compound, symmetry, case, method, remark, mean atomic volume [Å3/atom], experiment
tetragonal Zr5Al3, I4/mcm, uniaxial strain ∥ [001]: -2.25%, DFT-PBEsol, -, 19.8, -
orthorhombic YCrB4, Cmmm, -, PET-OMat-S (machine-learned potential), -, 9.7, YCrB4 (Pbam): volume 9.87 Å³/atom (diffraction)
tetragonal DyRu2Si2, I4/mmm, -, MS-PBEl, -, 16.6, volume 16.04 Å³/atom (diffraction)
tetragonal In5SbAs4, I4/mmm, -, DFT-PBEsol, -, 23.6, -
trigonal LaAgSeSO8, P3m1, -, DFT-r2SCAN, -, 15.8, -
monoclinic SnZrSSe3, P21/m, -, PET-OMAD-S+D3(BJ) (machine-learned potential), -, 22.7, -
orthorhombic VOBr3, Aem2, -, r2SCAN+D3(BJ), -, 31.0, -
InSe, I4/mmm, +0.5% biaxial strain in the (001) plane, OFR2, -, 24.6, -
monoclinic MnVSe3, P21/m, (001) plane strained biaxially by +0.75%, r2SCAN+rVV10, -, 20.5, -
monoclinic CsFeI2Br, C2/m, parallel magnetic moments, DFT-r2SCAN, -, 42.5, -
orthorhombic Pt6Ag2Zn, Fmmm, (001) plane strained biaxially by +3.6%, PET-OMAD-S (machine-learned potential), -, 15.4, -
monoclinic BaNaBiTe3, P21/m, -, DFT-PBEsol, -, 33.6, -
cubic BaSrLaFeO6, F-43m, -, DFT-r2SCAN, not the ground state, 14.5, -
tetragonal MnCuCo4Sn2, P4/mmm, (001) plane strained biaxially by +0.75%, DFT-r2SCAN, doubtful: it relaxed to a cell whose proportions differ from the given one's by over 8%, 13.4, -
rhombohedral Ba2LaSbO6, R-3, (0001) plane strained biaxially by -1.5%, PET-OMat-S (machine-learned potential), -, 16.4, -
tetragonal SrAu3Ga, I4mm, -, DFT-PBEsol, -, 21.6, -